Calculated properties

α-GeSe, ultrathin sheet, 2-layer-thick film by rev-vdW-DF2 → calculated band gap 1.00 eV; vs lab value: GeSe (Pnma): band gap 1.26 eV (nanostructure, 4 layers, diffuse reflectance)